First-principles data

Crystal, Space group, System, Functional, Remark, Result, observed
SrO2, Cmcm, -, DFT-LDA, doubtful: it includes the strain energy of another functional's geometry, E_f -2.24 eV atom⁻¹, "SrO2 (I4/mmm): formation enthalpy = -633.6 kJ/mol (298 K, Kubaschewski thermochemical tables)"
Ir3PtAl4, P4/mmm, "(110) face, 4.1 Å film", r2SCAN meta-GGA, -, workfunction 4.99 eV, -
As2SSe2, P-1, "point defect Sn_As (next to 3 Se), 1 in 12", HSE06+D3(BJ), -, calculated maximum bandgap in the neighbourhood of the Fermi energy 0.440 eV; calculated ε(lowest unoccupied) − ε(highest occupied) 0.000 eV, undoped As2SSe2 (amorphous): optical gap = 1.94 eV
SrZnBiSb, I4/mmm, "(100) face, 6.7 Å film", HISS+SOC, -, workfunction 3.81 eV, -
Fe5Co3Ni2, C2/m, -, MACE-MPA-0 (machine-learned potential), -, bulk modulus K 189 GPa, -
Ni7Sn8, P2/m, -, HSE06 hybrid DFT, -, density of states within about 0.4 eV of the Fermi energy 0.284 states/eV per atom, -
Cd3SnSe4, I-42m, "(100) face, 6.2 Å film", HSE06 hybrid DFT, -, calculated minimum vertical band gap 1.721 eV, -
Hf3ZnO, Cmcm, -, MACE-MPA-0 (machine-learned potential), without LO-TO splitting, highest optical phonon frequency at Γ 333 cm-1, -
FeCoNi4, Pmm2, "(110) surface, 4.0 Å film", HSE06 hybrid DFT, -, calculated VBM–CBM gap 0.00 eV, -
Rb2NaP, P63/mmc, -, DFT (PBEsol), -, conduction-band effective mass 0.12 m_0, -
In7P3As4, Imm2, "neutral point defect P_As (site 2 of 2), 28-atom cell, from the pure elements", DFT (PBEsol), -, ΔE_f -0.02 eV, -
HfIrGe, P63mc, "neutral point defect V_Hf, 36-atom cell", r2SCAN meta-GGA, -, density of states within about 0.4 eV of the Fermi energy 0.554 states/eV per atom, -